Calculated properties

Experimentally, CuNiC4N4 (Cmcm) has a band gap of 2.7 eV (powder, diffuse reflectance edge). CuNiC4N4 (Cmcm, orthorhombic) was studied in HSE06 hybrid DFT, where its calculated minimum direct band gap equals 3.86 eV.
CaY2Au4Al (R-3m) was studied in r2SCAN meta-GGA, where its calculated band gap with SOC equals 0.00 eV.
Within r2SCAN shifted to the HSE06 gap, Cd4SiS6 (Cc, monoclinic) is found to have a refractive index in the long-wavelength limit of 2.31, an electronic dielectric constant of 5.32, a real refractive index (589 nm) of 2.43, a birefringence in the long-wavelength limit of 0.019, a Δn at 589 nm of 0.021 and a threshold energy for direct absorption of 1 per micrometer of 2.79 eV.
Ta5Ru6Sb (Immm) was studied in r2SCAN meta-GGA, where its volume-normalised absorption cross-section of a small spherical particle in water over 400–700 nm equals 7.4 μm²/μm³ and its volume-normalised absorption cross-section of a small spherical particle in water over 700–1350 nm equals 3.1 μm²/μm³.
In the lab, TlCl (Pm-3m) shows a refractive index of 2.223 (at 650 nm, 298 K) and an electronic permittivity of 5.1 (table mostly at 300 K). Within r2SCAN shifted to the HSE06 gap + SOC, TlCl (Pm-3m, cubic) is found to have a refractive index in the long-wavelength limit of 2.33, an electronic dielectric constant of 5.41, a real refractive index (589 nm) of 2.48, a threshold energy for direct absorption of 1 per micrometer of 2.55 eV, a calculated blueshift of the absorption onset from the bandgap of 0.44 eV and a threshold energy for direct absorption of 10 per micrometer of 3.80 eV.
WTlCsCl6 (P312, trigonal) was studied in r2SCAN+U+rVV10 shifted to the HSE06 gap, where its refractive index in the long-wavelength limit equals 1.87, its electronic dielectric constant equals 3.49, its real refractive index (589 nm) equals 1.91, its birefringence in the long-wavelength limit equals 0.108, its Δn at 589 nm equals 0.068 and its threshold energy for direct absorption of 1 per micrometer equals 1.29 eV.
Within r2SCAN meta-GGA, the 119Sn Mössbauer spectrum of La3Au2Sn2 (C2/m) is found to have a δ(Sn) relative to CaSnO3 or SnO2 of 1.95 mm/s, a quadrupole splitting (QS) at the Sn site of -1.36 mm/s, a zz component of the Sn electric-field-gradient tensor in its principal axis system of 15.3 ×10²¹ V/m² and a η_Q(Sn) of 0.67.
Within r2SCAN+rVV10, RhLiK2Br6 (P-3m1, trigonal) is found to have a hole eff. mass (ab plane) of 4.2 m₀ and an effective hole mass along the crystallographic c axis of 2.6 m₀.